DFT results

| formula | space group | system | experiment | method | result |
|---|---|---|---|---|---|
| Hf4Pt3NiGe4 | R3m, #160 | - | - | MACE-MPA-0 (machine-learned potential) | shear modulus (Hill average) 56.70 GPa; Young's modulus (Hill average) 152.5 GPa; elastic constant C11 248.8 GPa; elastic constant C12 127.4 GPa; elastic constant C13 113.5 GPa; elastic constant C33 263.0 GPa |
| zincblende hafnium(IV) carbide | - | - | HfC (rock salt, Fm-3m): shear modulus = 179 GPa, Young's modulus = 424 GPa | PBEsol | shear modulus (Hill average) 21.77 GPa; Young's modulus (Hill average) 62.57 GPa; elastic constant C11 171.8 GPa; elastic constant C12 163.4 GPa; elastic constant C44 54.09 GPa |
| ZrHf3O8 | Cm, #8 | - | - | SevenNet-l3i5 (machine-learned potential) | shear modulus (Hill average) 47.98 GPa; Young's modulus (Hill average) 131.1 GPa; Poisson's ratio (Hill average) 0.366; longitudinal speed of sound in a polycrystal 5.689 km/s; transverse speed of sound in a polycrystal 2.612 km/s; elastic Debye temperature 356.5 K |
| NbMoCN | P3m1 | - | - | MACE-MPA-0 (machine-learned potential) | shear modulus (Hill average) 111.3 GPa; Young's modulus (Hill average) 299.4 GPa; elastic constant C11 472.6 GPa; elastic constant C12 237.1 GPa; elastic constant C13 218.8 GPa; elastic constant C33 621.7 GPa |
| Hf3VSi8 | C222 | - | - | PET-OMat-S (machine-learned potential) | shear modulus (Hill average) 95.33 GPa; Young's modulus (Hill average) 233.6 GPa; Poisson's ratio (Hill average) 0.225; longitudinal speed of sound in a polycrystal 6.066 km/s; transverse speed of sound in a polycrystal 3.612 km/s; elastic Debye temperature 478.9 K |
| PbCdS2 | R-3m, #166 | in the PbZnS2 lattice | - | PBEsol | shear modulus (Hill average) 34.75 GPa; Young's modulus (Hill average) 94.51 GPa; elastic constant C11 157.5 GPa; elastic constant C12 81.29 GPa; elastic constant C13 97.34 GPa |
| GaAs (gallium monoarsenide) | - | in the GaP lattice | unstrained GaAs (F-43m): shear modulus = 46.6 GPa, Young's modulus = 117 GPa, C11 = 118.1 GPa, C12 = 54.8 GPa, C44 = 59.44 GPa (single crystal, 300 K), Poisson's ratio = 0.24 | SevenNet-0 (machine-learned potential) | shear modulus (Hill average) 23.18 GPa; Young's modulus (Hill average) 64.30 GPa; elastic constant C11 116.9 GPa; elastic constant C12 83.80 GPa; elastic constant C44 29.07 GPa; Poisson's ratio (Hill average) 0.387 |
| CdCo6Ge6 | P6/mmm, #191 | - | - | MACE-MPA-0 (machine-learned potential) | shear modulus (Hill average) 58.32 GPa; Young's modulus (Hill average) 155.8 GPa; elastic constant C11 250.0 GPa; elastic constant C12 116.2 GPa; elastic constant C13 87.12 GPa; elastic constant C33 351.6 GPa |
| HfGe3Si2N8 | C2, #5 | - | - | PET-MAD-S 1.6 (machine-learned potential) | shear modulus (Hill average) 90.61 GPa; Young's modulus (Hill average) 231.9 GPa |
| SnHfO4 | Cmmm, #65 | - | - | PBEsol | shear modulus (Hill average) 97.03 GPa; Young's modulus (Hill average) 252.0 GPa; Poisson's ratio (Hill average) 0.299; longitudinal speed of sound in a polycrystal 6.451 km/s; transverse speed of sound in a polycrystal 3.456 km/s |
| ZrAlB4 | Pmmm, #47 | - | - | PET-OMat-S (machine-learned potential) | shear modulus (Hill average) 126.6 GPa; Young's modulus (Hill average) 309.9 GPa |
| BaSrZr2O6 | Fm-3m | - | - | LDA | shear modulus (Hill average) 102.7 GPa; Young's modulus (Hill average) 257.8 GPa; elastic constant C11 359.5 GPa; elastic constant C12 83.90 GPa; elastic constant C44 84.16 GPa |